At the DFT (r2SCAN) level, AlInLa [P31m] shows an a of 7.738 angstrom and a cell parameter along the c axis of 4.568 angstrom.

According to DFT (PBEsol), Tl₃NaBr₄ [Cmmm] has a calculated width of the largest electronic gap close to EF of 1.759 eV and a calculated E_LUMO − E_HOMO of 1.759 eV.

At the MACE-MPA-0 (machine-learned potential) level, Hf2Zr2SO5 [P1] shows an average volume per atom of 14.4 Å3/atom.

According to HISS, Nb4Pd5 [I4/mmm] has a near-Fermi-level density of states (DOS, window half-width ≈ 0.4 eV) of 0.547 states/eV per atom.

According to DFT (PBEsol), the Nb₃Ti₄ (110) surface [I4/mmm] (4.6-Å-thick slab) has a WF of 4.44 eV.

At the DFT (r2SCAN) level, In₄Nb₃Hf₅ [Cm] shows a calculated energy band gap of 0.00 eV.

At the TM level, a neutral Zn vacancy (next to 4 Rh, 3 Si and 4 Zn) in MgRh2Zn3Si2 [P3m1] (32-atom cell, from the pure elements) (remark: doubtful: it includes the strain energy of another functional's geometry) shows a formation enthalpy of 1.86 eV.

At the DFT (r2SCAN) level, Mg4ZnSTe3Se [P1] shows an absorption edge at α = 10 μm⁻¹ of 3.672 eV, a reflectivity R(λ = 589 nm) of 18.02 %, an index of refraction at 589 nm of 2.475, an extinction coefficient at 589 nm of 0.000, an index of refraction at 193 nm of 2.117 and an extinction coefficient at 193 nm of 1.948.

According to DFT (PBEsol), ordered Hf₀.₂₅Ti₀.₇₅Au [Fmm2] has a net magnetic moment μ of 0.34 μB/atom.

At the DFT (PBEsol) level, CoFeBaP₂ [I-4m2] shows a heat of formation of -0.95 eV/atom.

According to HISS, the Au₂SiTe₄ (101) surface [I-42m] (10.4-Å-thick slab) has a calculated energy band gap of 0.00 eV.

At the PBEsol+DMFT level, a neutral Mo-site vacancy in Al₃Ru₄Mo [P4/mmm] (simulation box of 32 atoms) shows a largest long-lived d-shell local moment in the paramagnetic state of 0.127 μB and a max. instantaneous d moment of 1.706 μB.

According to DFT (r2SCAN), ordered Hf₀.₅Ti₀.₅Zn [Fm-3m] has a near-Fermi-level density of states (DOS, window half-width ≈ 0.4 eV) of 0.532 states/eV per atom.

Measurements on CrSbS3 (Pnma) find a band gap of 0.9 eV (resistivity against temperature). At the DFT (LDA) level, chromium antimony trisulfide (CrSbS₃) [Pnma] shows a calculated energy band gap of 0.54 eV.

According to HSE06+D3, a 2D form of Sn₅Mg₃O₈ [Cmm2] (2 layers thick) has an energy of cleavage of 0.30 J/m².

According to HISS, BiMgBaH [P4/nmm] has a calculated Eg^dir of 1.787 eV.

At the hybrid DFT (HSE06) level, La13Zn2 [P-1] shows a near-Fermi-level density of states (DOS, window half-width ≈ 0.4 eV) of 1.101 states/eV per atom.

At the r2SCAN+D3(BJ)-ATM level, monoclinic aluminum niobate [C2/m] shows a calculated width of the largest electronic gap close to EF of 4.139 eV and a calculated E_LUMO − E_HOMO of 4.139 eV.

Experimentally, bulk AlTa (phase not stated) has a band gap of 0 eV (metallic, no gap). At the DFT (PBEsol) level, the AlTa (101) surface [I4₁/amd] (10.7-Å-thick slab) shows a calculated energy band gap of 0.00 eV.

According to SevenNet-l3i5 (machine-learned potential), AuPtFe₂ [P4/mmm] has a single-crystal elastic constant C44 of 91.14 GPa, a Poisson's ratio νH in the Hill approximation of 0.375, a longitudinal wave speed cL in a polycrystal of 5.072 km s⁻¹, a polycrystalline transverse sound velocity of 2.271 km s⁻¹ and an elastic-constant Debye temperature TD of 308.6 K.

According to hybrid DFT (HSE06), a Ge-for-Ga substitution in Ga₆Y₂La [P-31m] (site fraction 1/18) has a near-Fermi-level density of states (DOS, window half-width ≈ 0.4 eV) of 0.325 states/eV per atom.

According to GLLB-SC, ordered HfS₀.₅Se₁.₅ [Pmn2₁] has a conduction-band effective mass of 0.57 mₑ.

At the DFT (LDA) level, RhLiK₂F₆ [Fm-3m] shows a heat of formation of -2.62 eV/atom.

Experiment gives AgGaSe2 (I-42d) a C44 of 21.2 GPa (inelastic neutron scattering) and a Debye temperature of 156 K (chalcopyrite). According to PET-MAD-S 1.6+D3(BJ) (machine-learned potential), chalcopyrite silver gallium selenide has a single-crystal elastic constant C44 of 19.39 GPa, a Poisson's ratio νH in the Hill approximation of 0.368, a longitudinal wave speed cL in a polycrystal of 3.673 km s⁻¹, a polycrystalline transverse sound velocity of 1.676 km s⁻¹ and an elastic-constant Debye temperature TD of 193.9 K.